At the DFT (r2SCAN) level, InSbO2 [P63/mmc] shows a cell volume per atom of 16.0 Å^3/atom. According to DFT (r2SCAN), CaAuZn3 [I4mm] has a cell volume per atom of 19.2 Å^3/atom. According to DFT (LDA), Zr2CuAs4 [P-4m2] ((001) plane strained biaxially by +1.5%) has a cell volume per atom of 17.8 Å^3/atom. At the DFT (LDA) level, BaCaTe2 [P4/mmm] shows a cell volume per atom of 36.2 Å^3/atom. According to DFT (PBEsol), CdSbP [C2] (under uniaxial strain of +1% in the [100] direction) has a cell volume per atom of 25.9 Å^3/atom. According to PET-OMat-S (machine-learned potential), MnPt5 [Cmmm] ((010) plane strained biaxially by -2%) has a cell volume per atom of 15.1 Å^3/atom. According to r²SCAN+rVV10, MoSeTe [P-3m1] has a cell volume per atom of 23.1 Å^3/atom. At the DFT (LDA) level, Hf2SnS3Se3 [P3m1] (+3% biaxial strain in the (0001) plane) shows a cell volume per atom of 23.2 Å^3/atom. According to r²SCAN+D3(BJ), ordered Mg0.25Cd0.25Zn0.5S [P3m1] has a cell volume per atom of 21.4 Å^3/atom. At the r²SCAN+rVV10+SOC level, Zr2Zn2Sn [Cmmm] shows a cell volume per atom of 18.6 Å^3/atom. At the MACE-MPA-0 (machine-learned potential) level, Ca2Pt2Ga [C2/m] shows a cell volume per atom of 21.7 Å^3/atom. According to hybrid DFT (HSE06), Sr2Ag3Al [Cm] has a cell volume per atom of 26.1 Å^3/atom. According to DFT (PBEsol), β1-Cu3Al [Fm-3m] (-1% biaxial strain in the (111) plane) has a cell volume per atom of 11.8 Å^3/atom. At the DFT (PBEsol) level, Ca2Ir2ZnSi [P4mm] shows a cell volume per atom of 20.1 Å^3/atom. At the SevenNet-l3i5 (machine-learned potential) level, ZnNbF6 [P312] shows a cell volume per atom of 14.1 Å^3/atom. According to GFN1-xTB (tight binding), rock-salt GaP has a cell volume per atom of 18.6 Å^3/atom. In the lab, GaP (F-43m) shows a volume of 20.24 Å³/atom (diffraction). At the DFT (PBEsol) level, CsZnP [P63/mmc] shows a cell volume per atom of 27.2 Å^3/atom. According to DFT (PBEsol), YRh [P63/mmc] has a cell volume per atom of 21.5 Å^3/atom. When YRh (Pm-3m) is measured, the volume is 19.77 Å³/atom (diffraction). According to WC, AgCuS [Cmcm] (remark: doubtful: it relaxed to a cell whose proportions differ from the given one's by over 8%) has a cell volume per atom of 17.1 Å^3/atom. In experiments on AgCuS (Cmcm), the volume is 18.00 Å³/atom (diffraction). At the MACE-MPA-0 (machine-learned potential) level, CsVI3 [P63/mmc] (remark: not the ground state) shows a cell volume per atom of 41.2 Å^3/atom. Experiment gives it a volume of 38.72 Å³/atom (diffraction). According to DFT (PBEsol), half-Heusler ZrRuTe (under uniaxial strain of +1.6% in the [111] direction) has a cell volume per atom of 20.5 Å^3/atom. At the vdW-DF2 level, Zn2SiO4 [Pbam] shows a cell volume per atom of 10.0 Å^3/atom. Experiment gives Zn2SiO4 (R-3) a volume of 12.42 Å³/atom (diffraction). According to PET-OMAD-S+D3(BJ) (machine-learned potential), InSb-I (under uniaxial strain of +1% in the [110] direction) has a cell volume per atom of 33.5 Å^3/atom. In experiments on unstrained InSb (F-43m), the volume is 33.85 Å³/atom (diffraction). According to MACE-MPA-0 (machine-learned potential), CuBC4N4 [P-43m] has a cell volume per atom of 15.4 Å^3/atom. According to DFT (PBEsol), SrNi2Ge2 [I4/mmm] has a cell volume per atom of 17.3 Å^3/atom. At the DFT (PBEsol) level, CaMnF6 [R-3] (-4.5% uniaxial strain along [0001]) (remark: doubtful: two programs disagree under PBEsol) shows a cell volume per atom of 14.9 Å^3/atom. At the DFT (PBEsol) level, Ba4Zn [I4/m] shows a cell volume per atom of 46.2 Å^3/atom. At the DFT (PBEsol) level, BePbSn2Te4 [P2/m] shows a cell volume per atom of 28.6 Å^3/atom. According to hybrid DFT (HSE06), Cu2Sb-type MnAlGe [P4/nmm] ((110) plane strained biaxially by -2%) (remark: doubtful) has a cell volume per atom of 16.1 Å^3/atom. When unstrained MnAlGe (P4/nmm) is measured, the volume is 15.15 Å³/atom (diffraction). At the MS1 level, Mg2PtPd [P4/mmm] shows a cell volume per atom of 15.4 Å^3/atom. At the rigid-ion Morse (force field) level, Mg2TiSnO6 [R3] shows a cell volume per atom of 11.0 Å^3/atom. At the DFT (r2SCAN) level, V4CuGa [Cmmm] shows a cell volume per atom of 13.3 Å^3/atom.